Q: What does HSE12 give for Sc3MoRu4 (P4/mmm, No. 123)?
A: The computed E_gap is 0.00 eV.

Q: What does WC give for ordered Ba0.5Ca0.5SnO3 (Imm2, No. 44)?
A: The computed E_gap is 1.73 eV.

Q: What does HSE06+D3(BJ) give for Mo3S3Se2Te (Cm, No. 8) (+1.5% biaxial strain in the (001) plane, other dimensions held)?
A: The computed E_gap is 1.10 eV.

Task: estimate the rVV10 result for ordered Ga0.75Al0.25As0.5Sb0.5 (P3m1, No. 156).
Answer: computed E_gap 0.00 eV

Task: estimate the DFT-HSE06 result for Ba3Sr (Fm-3m).
Answer: computed E_gap 0.00 eV

Task: estimate the DFT-HSE06 result for SiC (P42/mnm).
Answer: computed E_gap 2.97 eV
Measurements on SiC (21R) find a band gap of 2.85 eV (4 K, indirect, exciton energy gap (exciton binding energy not added)).

Task: estimate the r²SCAN+D3(BJ)-ATM result for HfTi2SiO8 (Cmm2, No. 35) (at 4.5 GPa).
Answer: computed E_gap 2.15 eV

Q: What does RS-DDH give for MgInGaHfO6 (R3, No. 146)?
A: The computed E_gap is 5.36 eV.

Task: estimate the HSE03 result for InPd (P63/mmc, No. 194) (on the lattice of InCu).
Answer: computed E_gap 0.00 eV
As measured, unstrained InPd (B2, Pm-3m) has a band gap of 0 eV (a metal, no gap).

Q: What does rVV10 give for ZrMoS4 (R3m, No. 160)?
A: The computed E_gap is 0.00 eV.

Task: estimate the DFT-HSE06 result for In2O3 (Pbcn) (+4.5% biaxial strain in the (001) plane).
Answer: computed E_gap 1.93 eV
As measured, unstrained In2O3 (Ia-3) has a band gap of 2.7 eV.

Task: estimate the DFT-PBEsol result for FrPdO2 (Cmcm, No. 63).
Answer: computed E_gap 0.00 eV

Task: estimate the DFT-HSE06 result for Li3BrICl (Cc, No. 9) (+1.5% biaxial strain in the (100) plane, other dimensions held).
Answer: computed E_gap 5.42 eV

Q: What does DFT-HSE06 give for GaTaO4 (Pnc2, No. 30)?
A: The computed E_gap is 5.12 eV.
In the lab, GaTaO4 (P2/c) shows a band gap of 4.61 eV (powder, diffuse reflectance).

Task: estimate the DFT-PBEsol result for WSi5C6 (C222, No. 21).
Answer: computed E_gap 0.00 eV

Q: What does rVV10 give for P4SeS (P-1)?
A: The computed E_gap is 0.23 eV.

Q: What does HISS give for FeS (P4/nmm, No. 129) (-1% uniaxial strain along [100])?
A: The computed E_gap is 0.00 eV.
In experiments on unstrained FeS (phase not stated), the band gap is 0.1 eV.

Q: What does DFT-r2SCAN give for ordered Cs0.5Rb1.5S (P-4m2, No. 115)?
A: The computed E_gap is 2.23 eV.

Task: estimate the DFT-PBEsol result for TlBiSe2 (R3m, No. 160).
Answer: computed E_gap 0.21 eV

Task: estimate the DFT-PBEsol result for γ-P3N5.
Answer: computed E_gap 2.54 eV
Experimentally, P3N5 (amorphous) has an optical gap of 5.1 eV (film, approximate value).

Task: estimate the DFT-HSE06 result for Sr3Co2O6 (I4/mmm, No. 139).
Answer: computed E_gap 0.00 eV

Task: estimate the MVS result for TlSnBr3 (R-3, No. 148) (on the lattice of TlSnCl3).
Answer: computed E_gap 2.78 eV

Q: What does DFT-r2SCAN give for Zr2Pd (C2/m, No. 12)?
A: The computed E_gap is 0.00 eV.

Task: estimate the DFT-HSE06 result for ScInSe2 (R-3m, No. 166).
Answer: computed E_gap 0.40 eV

Task: estimate the DFT-HSE06 result for Au2ZnSiSe2Te2 (C2, No. 5).
Answer: computed E_gap 1.92 eV

Task: estimate the TM result for BaMnGe (P4/nmm, No. 129) (-3% biaxial strain in the (100) plane, other dimensions held).
Answer: computed E_gap 0.00 eV

Q: What does N12 give for NaCdIrH6 (F-43m, No. 216)?
A: The computed E_gap is 3.52 eV.

Task: estimate the DFT-HSE06 result for Lu2TiO5 (Cmcm, No. 63).
Answer: computed E_gap 4.80 eV

Task: estimate the DFT-HSE06 result for Ti3WAl2 (P4/mmm).
Answer: computed E_gap 0.00 eV

Q: What does HSE03 give for ordered Ge0.5Si3.5C (R3m, No. 160)?
A: The computed E_gap is 0.00 eV.

Task: estimate the RS-DDH result for TiPt2S3Se3 (Cm, No. 8) (-2.25% biaxial strain in the (001) plane, other dimensions held).
Answer: computed E_gap 0.74 eV

Task: estimate the DFT-HSE06 result for BaRhAu2 (R-3m, No. 166) (on the lattice of BaRhCu2).
Answer: computed E_gap 0.00 eV